{"compound": "La2SiBr2", "space_group": "R-3m", "method": "HSE06+D3", "effective mass of electrons [m₀]": 0.38}
{"compound": "hafnium tin selenide Hf2SnSe6", "space_group": "C2/m", "method": "rev-vdW-DF2", "remark": "doubtful: the gap is so narrow that the bands may be inverted", "effective mass of electrons [m₀]": 0.70}
{"compound": "MgBe3Ge4P8", "space_group": "C2", "method": "HSE06", "calculated band gap [eV]": 1.75}
{"compound": "potassium iron oxide K6Fe2O5", "space_group": "Cm", "system": "+0.8% axial strain in the [001] direction", "method": "PBEsol", "remark": "doubtful", "hole effective mass mh* harmonically averaged over directions [m₀]": 6.763}
{"compound": "MgCdRh8Zn4Ge2", "space_group": "I4/mmm", "method": "HISS", "calculated band gap [eV]": 0.00}
{"compound": "gallium telluride Ga2Te5", "space_group": "I4/m", "method": "AM05", "effective mass of electrons [m₀]": 0.16}
{"compound": "intermetallic FeNi2Al4", "space_group": "I4/mmm", "method": "MACE-MPA-0 (machine-learned potential)", "lowest Γ-point phonon frequency excluding acoustic modes (imaginary reported as negative) [1/cm]": 80.87}
{"compound": "Pt4Ag2InGa", "space_group": "P4/mmm", "system": "+2% biaxial strain in the (001) plane", "method": "r²SCAN", "strain perpendicular to the (001) plane [%]": -2.618}
{"compound": "Cs2NiIClBr2", "space_group": "Pm", "method": "PBEsol", "lowest Γ-point phonon frequency excluding acoustic modes (imaginary reported as negative) [1/cm]": 46.04}
{"compound": "Zr3Si5C8", "space_group": "P3m1", "method": "PET-OMat-S (machine-learned potential)", "cell volume per atom [Å³/atom]": 12.8}
{"compound": "barium copper oxide BaCu3O4", "space_group": "Cmmm", "system": "+1.5% axial strain in the [001] direction", "method": "HSE06", "remark": "doubtful", "max. atomic spin moment ms [μB]": 0.647}
{"compound": "TiH4", "space_group": "C2/c", "system": "at 2 GPa", "method": "r2SCAN+rVV10", "mean density of states in a window of roughly ±0.2 eV centred on EF [states/eV per atom]": 0.069}
{"compound": "cadmium manganese silicide CdMnSi", "space_group": "P4/nmm", "system": "using the MgMnSi cell parameters", "method": "HSE06", "remark": "doubtful", "GH [GPa]": 37.68, "E_Hill [GPa]": 74.54, "single-crystal elastic constant C11 [GPa]": 80.64, "single-crystal elastic constant C12 [GPa]": -3.69, "single-crystal elastic constant C13 [GPa]": -6.82, "single-crystal elastic constant C33 [GPa]": 92.45}
{"compound": "Y2CuO4", "space_group": "I4/mmm", "system": "on the lattice of Ce2CuO4", "method": "PBEsol", "mean density of states in a window of roughly ±0.2 eV centred on EF [states/eV per atom]": 0.105, "GH [GPa]": 47.17, "E_Hill [GPa]": 124.7, "single-crystal elastic constant C11 [GPa]": 236.1, "single-crystal elastic constant C12 [GPa]": 139.3, "single-crystal elastic constant C13 [GPa]": 28.53}
{"compound": "Mn2CrSiS6", "space_group": "R3", "system": "using the Mn2CrGeS6 cell parameters", "method": "HISS", "magnetic moment per atom [μ_B/atom]": 1.20}
{"compound": "ruthenium bismuth iodide RuBi4I2", "space_group": "I4/m", "method": "PET-MAD-S 1.6 (machine-learned potential)", "remark": "doubtful: it includes the strain energy of another functional's geometry", "formation enthalpy [eV atom⁻¹]": -0.29}
{"compound": "B19 VPt", "space_group": "Pmma", "system": "at 2.5 GPa", "method": "TPSS", "mean density of states in a window of roughly ±0.2 eV centred on EF [states/eV per atom]": 0.988, "mean Fermi velocity ⟨vF⟩ [10⁵ m/s]": 3.208}
{"compound": "intermetallic WCo4Pt", "space_group": "F-43m", "method": "HSE06", "calculated band gap [eV]": 0.00}
{"compound": "MgCdSe2", "space_group": "Cm", "method": "PET-OMat-S (machine-learned potential)", "cell volume per atom [Å³/atom]": 28.4}
{"compound": "Na4AuH3", "space_group": "Fmmm", "method": "HSE06", "calculated band gap [eV]": 1.76}
{"compound": "Y2Cu2In", "space_group": "P4/mbm", "method": "r2SCAN+rVV10", "cell volume per atom [Å³/atom]": 20.8}
{"compound": "intermetallic FeAu5Ag2", "space_group": "I4/mmm", "method": "PBEsol", "GH [GPa]": 32.82, "E_Hill [GPa]": 92.07, "single-crystal elastic constant C11 [GPa]": 182.2, "single-crystal elastic constant C12 [GPa]": 144.3, "single-crystal elastic constant C13 [GPa]": 143.9, "single-crystal elastic constant C33 [GPa]": 187.4}
{"compound": "Cd6SSe2Te3", "space_group": "Pmm2", "method": "Stillinger-Weber (force field)", "remark": "without LO-TO splitting", "top zone-centre optical mode [1/cm]": 350}
{"compound": "intermetallic ZrFeZn5", "space_group": "P4/mmm", "method": "r²SCAN", "mass density [g/cm3]": 6.966, "mean nearest-neighbour distance [Å]": 2.580, "unit-cell edge length a [Å]": 4.206, "unit-cell edge length c [Å]": 6.388, "mean bond length between the Fe site and its 8 nearest neighbours [Å]": 2.487}
{"compound": "Ge5S2SeTe2", "space_group": "I4mm", "method": "PBEsol", "remark": "doubtful", "optical absorption threshold at 10 per micron [eV]": 0.642}
{"compound": "Ba4ZrTaRu2O12", "space_group": "R-3m", "system": "(0001) biaxial strain, ε = +1%", "method": "PBEsol", "remark": "doubtful: the average over energy may be far from the value at the Fermi level itself, and can even change the other way", "mean density of states in a window of roughly ±0.4 eV centred on EF [states/eV per atom]": 0.292, "electron spin polarization in an energy window around EF [%]": -63.95}
{"compound": "Cs6TeSO8F2", "space_group": "F-43m", "system": "(111) biaxial strain, ε = -3%", "method": "r²SCAN", "calculated band gap [eV]": 2.97}
{"compound": "Y5BSe4", "space_group": "I4/m", "method": "r2SCAN+D3(BJ)-ATM", "cell volume per atom [Å³/atom]": 23.0}
{"compound": "LaRe2B2", "space_group": "I4/mmm", "method": "OFR2", "mean density of states in a window of roughly ±0.2 eV centred on EF [states/eV per atom]": 0.478}
{"compound": "vanadium nickel gallium carbide V4NiGaC2", "space_group": "P-6m2", "method": "SevenNet-0 (machine-learned potential)", "GH [GPa]": 47.92, "E_Hill [GPa]": 131.8, "single-crystal elastic constant C11 [GPa]": 239.6, "single-crystal elastic constant C12 [GPa]": 147.7, "single-crystal elastic constant C13 [GPa]": 145.4, "single-crystal elastic constant C33 [GPa]": 230.1}
{"compound": "intermetallic PdNi2AgIn2", "space_group": "Cmmm", "method": "WC", "mean density of states in a window of roughly ±0.2 eV centred on EF [states/eV per atom]": 0.600}
{"compound": "intermetallic Co2FeGa", "space_group": "Fm-3m", "method": "r2SCAN+SOC", "magnetic moment per atom [μ_B/atom]": 1.29, "observed": "saturation moment per atom = 1.26 μB"}